## orthorhombic intermetallic PtCuSn<sub>2</sub> (Pnnm), +3% (001) biaxial strain
optB86b-vdW results
near-Fermi-level density of states (DOS, window half-width ≈ 0.2 eV): 0.386 states/eV per atom

## Sc4IrCuAl2 (R-3m), +1% biaxial strain in the (0001) plane, other dimensions held
GGA-PBEsol results
near-Fermi-level density of states (DOS, window half-width ≈ 0.2 eV): 0.615 states/eV per atom

## Ti2Nb3N5 (C2/m), +2% uniaxial strain along [100]
GGA-PBEsol results
near-Fermi-level density of states (DOS, window half-width ≈ 0.2 eV): 0.422 states/eV per atom
E<sub>strained</sub> − E<sub>unstrained</sub>: 3.686 meV atom⁻¹
uniaxial tensile stress (negative in compression): 6.151 GPa

## cubic intermetallic Cr<sub>2</sub>CoGa (Fm-3m)
RPBE results
near-Fermi-level density of states (DOS, window half-width ≈ 0.2 eV): 1.216 states/eV per atom
average electron speed at the Fermi level: 1.743 10⁵ m/s
spin polarization near E<sub>F</sub>: 62.08 %
largest local magnetic moment (spin contribution): 2.368 Bohr magnetons

## tetragonal intermetallic PdPt<sub>4</sub>Ni<sub>3</sub> (P4mm)
GGA-PBE results
near-Fermi-level density of states (DOS, window half-width ≈ 0.2 eV): 1.463 states/eV per atom
spin polarization near E<sub>F</sub>: -42.07 %
largest local magnetic moment (spin contribution): 0.776 Bohr magnetons

## trigonal intermetallic WMo<sub>2</sub> (P-3m1), -1% (0001) biaxial strain
LDA+SOC results
near-Fermi-level density of states (DOS, window half-width ≈ 0.2 eV): 0.571 states/eV per atom
average electron speed at the Fermi level: 7.374 10⁵ m/s

## MoP (P-6m2), +2.4% biaxial strain in the (0001) plane
r²SCAN results
near-Fermi-level density of states (DOS, window half-width ≈ 0.2 eV): 0.442 states/eV per atom
average electron speed at the Fermi level: 5.627 10⁵ m/s
E<sub>strained</sub> − E<sub>unstrained</sub>: 19.57 meV atom⁻¹
average of the two in-plane principal stresses (tension taken as positive): 8.884 GPa

## WTaSTe<sub>3</sub>, sheet
GGA-PBEsol results
near-Fermi-level density of states (DOS, window half-width ≈ 0.2 eV): 0.441 states/eV per atom
average in-plane Young's modulus of the sheet: 87.27 N/m

## LaMn2Si2 (I4/mmm), +4.5% uniaxial strain along [110]
MS2 results
near-Fermi-level density of states (DOS, window half-width ≈ 0.2 eV): 0.543 states/eV per atom
spin polarization near E<sub>F</sub>: -38.44 %
largest local magnetic moment (spin contribution): 2.114 Bohr magnetons
experimental value: unstrained LaMn2Si2 (I4/mmm): ordered moment = 2.74 μB (for Mn, 4.2 K, neutron powder diffraction)

## orthorhombic intermetallic TiTa (Cmmm), uniaxially strained by -2.4% along [100]
PBEsol+SOC results
near-Fermi-level density of states (DOS, window half-width ≈ 0.2 eV): 1.720 states/eV per atom
average electron speed at the Fermi level: 3.397 10⁵ m/s

## CaF2-type PtGa<sub>2</sub>
GGA-PBEsol results
near-Fermi-level density of states (DOS, window half-width ≈ 0.2 eV): 0.382 states/eV per atom
average electron speed at the Fermi level: 10.58 10⁵ m/s
VRH shear modulus G: 22.42 GPa
VRH-averaged elastic modulus E: 63.60 GPa
c<sub>11</sub>: 151.2 GPa
c<sub>12</sub>: 120.1 GPa

## rhombohedral intermetallic PbSn (R-3m), -1.5% (10-10) biaxial strain
GGA-PBEsol results
near-Fermi-level density of states (DOS, window half-width ≈ 0.2 eV): 0.512 states/eV per atom
average electron speed at the Fermi level: 13.48 10⁵ m/s
average of the two in-plane principal stresses (tension taken as positive): 0.096 GPa

## cubic strontium hafnium iron oxide Sr<sub>2</sub>HfFeO<sub>6</sub> (Fm-3m)
AM05 results
near-Fermi-level density of states (DOS, window half-width ≈ 0.2 eV): 0.371 states/eV per atom
spin polarization near E<sub>F</sub>: -99.99 %
largest local magnetic moment (spin contribution): 1.695 Bohr magnetons

## rhombohedral intermetallic Pt<sub>4</sub>Pd (R-3m), (0001) biaxial strain, ε<sub>∥</sub> = +1.6%, ε<sub>⊥</sub> = 0
GGA-PBE results
near-Fermi-level density of states (DOS, window half-width ≈ 0.2 eV): 1.974 states/eV per atom
E<sub>strained</sub> − E<sub>unstrained</sub>: 12.19 meV atom⁻¹
average of the two in-plane principal stresses (tension taken as positive): 7.340 GPa

## LuOs2Si2 (I4/mmm)
LDA results
near-Fermi-level density of states (DOS, window half-width ≈ 0.2 eV): 0.594 states/eV per atom

## monoclinic NbWTe4 (#8)
rev-vdW-DF2 results
near-Fermi-level density of states (DOS, window half-width ≈ 0.2 eV): 0.542 states/eV per atom

## tetragonal ordered Zr<sub>0.4</sub>Ti<sub>0.6</sub>N (I4/mmm), -0.75% (001) biaxial strain
revPBE results
near-Fermi-level density of states (DOS, window half-width ≈ 0.2 eV): 0.406 states/eV per atom

## rhombohedral lithium calcium cadmium silicide Li<sub>4</sub>CaCdSi<sub>2</sub> (R-3m)
revPBE results
near-Fermi-level density of states (DOS, window half-width ≈ 0.2 eV): 0.206 states/eV per atom

## trigonal ordered Sn<sub>0.125</sub>Ge<sub>0.25</sub>Si<sub>0.625</sub> (P3m1), +0.8% (0001) biaxial strain
PBEsol+SOC results
near-Fermi-level density of states (DOS, window half-width ≈ 0.2 eV): 0.113 states/eV per atom

## monoclinic ordered NiSn<sub>0.75</sub>Si<sub>0.25</sub> (Pm), (010) biaxial strain, ε<sub>∥</sub> = +3%, ε<sub>⊥</sub> = 0
rSCAN results
near-Fermi-level density of states (DOS, window half-width ≈ 0.2 eV): 0.333 states/eV per atom

## Cr3Si-type V<sub>3</sub>Ni
GGA-PBEsol results
near-Fermi-level density of states (DOS, window half-width ≈ 0.2 eV): 1.393 states/eV per atom

## monoclinic molybdenum rhenium sulfide MoReS<sub>4</sub> (Cm)
LDA results
near-Fermi-level density of states (DOS, window half-width ≈ 0.2 eV): 0.438 states/eV per atom

## rhombohedral intermetallic ZrAl (R-3m), in the TiAl lattice
RPBE results
near-Fermi-level density of states (DOS, window half-width ≈ 0.2 eV): 0.816 states/eV per atom
average electron speed at the Fermi level: 5.040 10⁵ m/s

## TaNbAsP (Imm2), +2% uniaxial strain along [100], other dimensions held
GGA-PBE results
remark: doubtful
near-Fermi-level density of states (DOS, window half-width ≈ 0.2 eV): 0.153 states/eV per atom